First-principles data

Al<sub>2</sub>ZnSc<sub>3</sub> in P4/mmm, no. 123, -1.5% biaxial strain in the (110) plane by MACE-MPA-0 (machine-learned potential) → average volume per atom 19 Å³ per atom
Ni3PdZn4As4 in P-43m by r²SCAN → average volume per atom 15 Å³ per atom
In<sub>2</sub>V<sub>3</sub>TiC<sub>2</sub> in P3m1, no. 156 by MS0 → average volume per atom 14 Å³ per atom
ordered InPSTe<sub>0.5</sub>Se<sub>2.5</sub> in P1, no. 1 by r²SCAN → average volume per atom 29 Å³ per atom
Co<sub>2</sub>Si in P-62m, no. 189 by HSE06 → average volume per atom 11 Å³ per atom [expt.: Co2Si (Pnma): volume 10.89 Å³/atom (diffraction)]
hexagonal LiO by LDA → average volume per atom 8 Å³ per atom [expt.: volume 8.47 Å³/atom (diffraction)]
PdKCsICl<sub>3</sub> in Pm, no. 6 by HISS → average volume per atom 36 Å³ per atom
SrPbCdO2ICl in Cm by PBEsol → average volume per atom 24 Å³ per atom
ZrScY in I4mm, no. 107 by r²SCAN → average volume per atom 27 Å³ per atom
CoV<sub>3</sub>Hf<sub>2</sub> in R-3m, no. 166, -1% uniaxial strain along [11-20] by optPBE-vdW → average volume per atom 16 Å³ per atom
Ag<sub>5</sub>W in R32, no. 155 by MACE-MPA-0 (machine-learned potential) → average volume per atom 17 Å³ per atom
ordered Mg<sub>0.25</sub>Zn<sub>0.75</sub>Se in R3m, no. 160 by r²SCAN+D3(BJ) → average volume per atom 23 Å³ per atom
TiPtGe in P63/mmc by PET-OMAD-S (machine-learned potential) → average volume per atom 15 Å³ per atom
ordered Rb<sub>2</sub>S<sub>0.5</sub>Se<sub>0.5</sub> in P4/mmm, no. 123, +1% biaxial strain in the (001) plane by GAM → average volume per atom 43 Å³ per atom
Te<sub>4</sub>Sb<sub>3</sub>AsI<sub>4</sub> in Cm, no. 8 by r²SCAN+D3(BJ) → average volume per atom 36 Å³ per atom
BiYOS<sub>2</sub> in Ima2, no. 46 by SevenNet-0 (machine-learned potential) → average volume per atom 21 Å³ per atom
Nb<sub>2</sub>CaO<sub>6</sub> in C2/m, no. 12, -1% biaxial strain in the (001) plane by HSE06 → average volume per atom 14 Å³ per atom [expt.: unstrained Nb2CaO6 (Pbcn): volume 12.41 Å³/atom (diffraction)]
InRuZr<sub>2</sub> in P4/mmm, no. 123, at 16 GPa by PBEsol → average volume per atom 18 Å³ per atom
AlAuSr<sub>2</sub> in R3m, no. 160 by PBEsol → average volume per atom 34 Å³ per atom
Ti<sub>2</sub>Ba<sub>3</sub>O<sub>7</sub> in Fmm2, no. 42, at 5 GPa by r²SCAN → average volume per atom 14 Å³ per atom
ordered Ge<sub>0.5</sub>Si<sub>0.5</sub>C in P-6m2, no. 187, at 4.5 GPa by r²SCAN+rVV10 → average volume per atom 13 Å³ per atom
L10 PtCo by AM05 → average volume per atom 13 Å³ per atom [expt.: volume 13.34 Å³/atom (diffraction)]
ordered Ba<sub>0.5</sub>Ca<sub>0.5</sub>NiSi in P4mm, no. 99 by MACE-MPA-0 (machine-learned potential) → average volume per atom 23 Å³ per atom
MgSiSe3 in R-3 by PBEsol → average volume per atom 21 Å³ per atom